According to PET-OMAD-S (machine-learned potential), orthorhombic Lu<sub>2</sub>In<sub>3</sub>Zn<sub>3</sub> (space group No. 25) has a lowest zone-centre optic mode frequency (negative when imaginary) of 51.13 cm-1.
At the DFT-LDA level, tetragonal Sr<sub>2</sub>HfSnO<sub>6</sub> (space group No. 87) shows a lowest zone-centre optic mode frequency (negative when imaginary) of -77.67 cm-1.
At the DFT (PBEsol) level, orthorhombic CdZnSSe (space group No. 25) shows a lowest zone-centre optic mode frequency (negative when imaginary) of 59.57 cm-1.
At the r2SCAN meta-GGA level, trigonal SnSi<sub>5</sub> (space group No. 156) ((0001) in-plane biaxial strain of +1.2%) shows a lowest zone-centre optic mode frequency (negative when imaginary) of 72.40 cm-1.
At the DFT (PBEsol) level, CsCdBr3 (space group P63/mmc) shows a lowest zone-centre optic mode frequency (negative when imaginary) of 20.66 cm-1, a relative permittivity ε<sub>r</sub> (electronic contribution, averaged over directions) of 3.569 and a polarization-averaged long-wavelength refractive index of 1.889. Measurements on CsCdBr3 (P63/mmc) find a refractive index of 1.76 (at 1000 nm, quoted in a review table).
According to PET-MAD-S 1.6 (machine-learned potential), TaNb2C3 (space group P-6m2) has a lowest zone-centre optic mode frequency (negative when imaginary) of 87.61 cm-1.
At the PBEsol+D3(BJ)-ATM level, tetragonal ZnSe (space group No. 129) ((001) in-plane biaxial strain of -3%) shows a lowest zone-centre optic mode frequency (negative when imaginary) of 88.23 cm-1.
At the DFT (PBE) level, rhombohedral CuScO<sub>2</sub> (space group No. 166) (fixed CuInO<sub>2</sub> cell) shows a lowest zone-centre optic mode frequency (negative when imaginary) of 124.3 cm-1.
At the DFT (PBE) level, ScCuTe2 (space group P3m1) shows a lowest zone-centre optic mode frequency (negative when imaginary) of 66.72 cm-1.
According to SevenNet-l3i5 (machine-learned potential), Mn3FeSb4 (space group P2/m) has a lowest zone-centre optic mode frequency (negative when imaginary) of 45.68 cm-1.
According to DFT (PBE), rock-salt BaSe (space group Fm-3m) (+2.4% biaxial strain in the (001) plane) has a lowest zone-centre optic mode frequency (negative when imaginary) of 80.39 cm-1.
At the DFT (PBEsol) level, GeSi3O8 (space group Immm) (-1.5% biaxial strain in the (010) plane) shows a lowest zone-centre optic mode frequency (negative when imaginary) of 187.5 cm-1.